At the MGGAC level, AgRbF₆ [R3̄m, No. 166] (remark: doubtful) shows a directionally averaged hole effective mass (harmonic mean) of 4.707 m₀.
At the r²SCAN level, zircon-type VGdO₄ (+1.5% uniaxial strain along [110], other dimensions held) (remark: doubtful) shows a directionally averaged hole effective mass (harmonic mean) of 7.157 m₀.
At the mBJ+SOC level, HgTlF₃ [Pm3̄m, No. 221] (remark: doubtful) shows a directionally averaged hole effective mass (harmonic mean) of 0.948 m₀.
At the SG4 level, AlScK₂F₄Cl₄ [I4/mmm, No. 139] shows a directionally averaged hole effective mass (harmonic mean) of 1.642 m₀.
According to PBEsol, Al₂In₃P₃As₂ [R3m, No. 160] (-2.4% biaxial strain in the (0001) plane) has a directionally averaged hole effective mass (harmonic mean) of 0.173 m₀, an E(ε) − E(0) of 13.18 meV per atom and an average in-plane normal stress (+ tensile, − compressive) of -3.691 GPa.
At the r²SCAN level, Al₇PAs₆ [R3m, No. 160] (+2% biaxial strain in the (0001) plane) shows a directionally averaged hole effective mass (harmonic mean) of 0.288 m₀, an E(ε) − E(0) of 9.220 meV per atom and an average in-plane normal stress (+ tensile, − compressive) of 3.258 GPa.
At the PBEsol+U level, La2CoAlO6 [R-3] shows a directionally averaged hole effective mass (harmonic mean) of 2.813 m₀.
According to TASK, Ca₂SOCl₂ [C2, No. 5] has a directionally averaged hole effective mass (harmonic mean) of 1.878 m₀.
According to r²SCAN, SrLi₂GeS₃Se [Cm, No. 8] has a directionally averaged hole effective mass (harmonic mean) of 0.809 m₀.
According to r2SCAN+D3(BJ), C₁₀H₈I₂N₂Pt [C2/c, No. 15] (at 1.5 GPa) (remark: doubtful) has a directionally averaged hole effective mass (harmonic mean) of 2.319 m₀.
According to PBEsol, VIn₃O₇ [R3m, No. 160] has a directionally averaged hole effective mass (harmonic mean) of 2.436 m₀.
According to r²SCAN, ZnNbVO6 [Cm] (+1% uniaxial strain along [100]) has a directionally averaged hole effective mass (harmonic mean) of 1.609 m₀, an E(ε) − E(0) of 0.411 meV per atom and a σ (uniaxial, tension positive) of 1.320 GPa.
According to mBEEF, ilmenite-type LiNbO3 [R-3] (+2.25% uniaxial strain along [1-100]) (remark: doubtful) has a directionally averaged hole effective mass (harmonic mean) of 1.930 m₀.
According to rVV10, InGaSSe [R3m] (-1.6% biaxial strain in the (0001) plane) has a directionally averaged hole effective mass (harmonic mean) of 0.164 m₀, an E(ε) − E(0) of 3.900 meV per atom and an average in-plane normal stress (+ tensile, − compressive) of -1.529 GPa.
At the PBEsol level, Ta₂Sr₂O₇ [Cmc2₁, No. 36] (+2% biaxial strain in the (001) plane) (remark: doubtful) shows a directionally averaged hole effective mass (harmonic mean) of 1.803 m₀.
According to r2SCAN+D3(BJ), C16H4Cl4P4 [P-1] has a directionally averaged hole effective mass (harmonic mean) of 2.078 m₀.
According to PBEsol, ZrZnO₃ [R3c, No. 161] has a directionally averaged hole effective mass (harmonic mean) of 2.646 m₀.
According to MS1, PbBr₂ [R3̄m, No. 166] (remark: doubtful) has a directionally averaged hole effective mass (harmonic mean) of 1.226 m₀.
At the r²SCAN level, Mg2Zn3S3Te2 [R3m] shows a directionally averaged hole effective mass (harmonic mean) of 0.333 m₀.
According to r2SCAN+D3(BJ), C2Cl4 [P21/c] (at 2 GPa) has a directionally averaged hole effective mass (harmonic mean) of 2.125 m₀.
At the PBEsol level, TiHfSr₃O₇ [I4mm, No. 107] shows a directionally averaged hole effective mass (harmonic mean) of 1.385 m₀.
According to rVV10, SnPt2S3Se3 [P3m1] (-1.6% biaxial strain in the (0001) plane) has a directionally averaged hole effective mass (harmonic mean) of 0.832 m₀, an E(ε) − E(0) of 5.668 meV per atom and an average in-plane normal stress (+ tensile, − compressive) of -2.611 GPa.
According to r²SCAN, SrBa₂Cl₆ [P6̄2m, No. 189] has a directionally averaged hole effective mass (harmonic mean) of 1.283 m₀, a G_H of 18.09 GPa, a VRH-averaged elastic modulus E of 47.06 GPa, a C11 of 64.49 GPa and a C12 of 31.95 GPa.
According to HSE06, YLiCs₂I₆ [Fm3̄m, No. 225] (+2% uniaxial strain along [110]) (remark: doubtful) has a directionally averaged hole effective mass (harmonic mean) of 0.914 m₀.
At the mBEEF level, Ga₂CaS₄ [I4/m, No. 87] (remark: doubtful) shows a directionally averaged hole effective mass (harmonic mean) of 0.903 m₀.
According to r2SCAN+rVV10, C₁₀H₈ClN₃ [P1̄, No. 2] has a directionally averaged hole effective mass (harmonic mean) of 4.156 m₀.
According to r²SCAN, Mg₅OSe₄ [Immm, No. 71] has a directionally averaged hole effective mass (harmonic mean) of 0.501 m₀.
At the HISS level, alpha-MoNiO₄ (+0.8% biaxial strain in the (001) plane) shows a directionally averaged hole effective mass (harmonic mean) of 1.443 m₀ and a maximum site-projected spin moment of 1.774 Bohr magnetons. In experiments on unstrained MoNiO4 (C2/m), the ordered moment is 1.62 μB (for Ni, 1.5 K, neutron powder diffraction).
At the PBEsol level, K₂SeF₂Cl₄ [I4/mmm, No. 139] (remark: doubtful) shows a directionally averaged hole effective mass (harmonic mean) of 1.572 m₀.
At the r2SCAN+D3(BJ) level, VS2H [R3m] (+3% uniaxial strain along [1-100]) shows a directionally averaged hole effective mass (harmonic mean) of 1.908 m₀, an E(ε) − E(0) of 7.011 meV per atom and a σ (uniaxial, tension positive) of 5.581 GPa.
At the HSE06 level, Pt₄K₂SeS₅ [Cm, No. 8] (on the lattice of Rb2Pt4SeS5) (remark: doubtful: two programs disagree under PBEsol) shows a directionally averaged hole effective mass (harmonic mean) of 1.664 m₀.
According to r²SCAN, Cd₂Zn₂SSe₃ [P4̄2₁m, No. 113] has a directionally averaged hole effective mass (harmonic mean) of 0.291 m₀ and a median photon energy hν for optical transitions of 5.787 eV.